Compound; Symmetry; Method; Cell volume per atom [A^3/atom]; experimental value
monoclinic BaPbOI2; C2/m; r²SCAN+rVV10; 33.6; -
tetragonal YRh2Si2; I4/mmm; DFT (PBEsol); 16.0; -
rhombohedral CaAl2ThO6; R32; DFT (r2SCAN); 10.4; -
rhombohedral NaScZrTe4; R3m; r²SCAN+rVV10; 29.3; -
orthorhombic ZrHgCdIn; Pmmm; DFT (PBE); 21.8; -
cubic Tl3AsS4; I-43m; r²SCAN+rVV10; 27.3; Tl3AsS4 (Pnma): volume 27.39 Å³/atom (diffraction)
NbSBr; Imm2; DFT (r2SCAN); 22.9; -
orthorhombic Ga2SeS2; Imm2; r²SCAN+rVV10; 22.4; -
rhombohedral Mg2AlTaO6; R3; DFT (r2SCAN); 10.1; -
cubic RbTlMg2F6; Fm-3m; DFT (r2SCAN); 13.5; -
rhombohedral ordered Rb0.5Li0.5ScO2; R-3m; DFT (r2SCAN); 12.3; -
tetragonal MgRh2Ir2Be2; I4/mmm; DFT (r2SCAN); 12.3; -